1. magnesium monoxide (Fm3̄m, #225): PET-OMat-S (machine-learned potential) longitudinal wave speed c_L in a polycrystal 9.431 km s⁻¹, speed of sound (shear waves, polycrystal) 5.804 km s⁻¹, Debye temperature from elastic constants 895.9 K; vs experiment: longitudinal speed of sound = 9.709 km/s (rock salt, 293 K, Hill average of single-crystal constants, resonance), transverse speed of sound = 6.05 km/s (periclase, 298 K, isotropic aggregate (VRH)), Debye temperature = 942 K (298 K, from elastic constants, sound velocities)
2. FeRu (Pm3̄m, #221): MACE-MPA-0 (machine-learned potential) longitudinal wave speed c_L in a polycrystal 5.797 km s⁻¹, speed of sound (shear waves, polycrystal) 3.064 km s⁻¹, Debye temperature from elastic constants 433.5 K
3. yttrium platinum bismuth (F4̄3m, #216): r²SCAN longitudinal wave speed c_L in a polycrystal 3.812 km s⁻¹, speed of sound (shear waves, polycrystal) 2.056 km s⁻¹, Debye temperature from elastic constants 233.3 K; vs experiment: Debye temperature = 222 K (single crystal, calorimetric, relaxation calorimetry)
4. rock-salt TiN (Fm-3m), at 10 GPa: CHGNet 0.3.0 (machine-learned potential) longitudinal wave speed c_L in a polycrystal 8.752 km s⁻¹, speed of sound (shear waves, polycrystal) 3.770 km s⁻¹, Debye temperature from elastic constants 603.9 K; vs experiment: TiN (Fm-3m) at ambient pressure: longitudinal speed of sound = 9.4 km/s (Brillouin scattering), transverse speed of sound = 5.72 km/s (Brillouin scattering); TiN (rock-salt (B1), Fm-3m) at ambient pressure: Debye temperature = 636 K
5. CGaSc₃ (Pm3̄m, #221), at the lattice parameters of Sc₃SnC: PET-MAD-S 1.6 (machine-learned potential) longitudinal wave speed c_L in a polycrystal 7.065 km s⁻¹, speed of sound (shear waves, polycrystal) 4.580 km s⁻¹, Debye temperature from elastic constants 565.7 K
6. AgNi (R3̄m, #166): LDA longitudinal wave speed c_L in a polycrystal 5.117 km s⁻¹, speed of sound (shear waves, polycrystal) 2.523 km s⁻¹, Debye temperature from elastic constants 357.2 K
7. Al₃As₂P (Cc, #9): GFN1-xTB (tight binding) longitudinal wave speed c_L in a polycrystal 5.741 km s⁻¹, speed of sound (shear waves, polycrystal) 3.074 km s⁻¹, Debye temperature from elastic constants 367.6 K
8. B20 nickel monosilicide: PET-OMat-S (machine-learned potential) longitudinal wave speed c_L in a polycrystal 6.072 km s⁻¹, speed of sound (shear waves, polycrystal) 2.509 km s⁻¹, Debye temperature from elastic constants 375.3 K; vs experiment: NiSi (Pnma): Debye temperature = 497 K (single crystal, calorimetric, T^3 term of the low-temperature specific heat)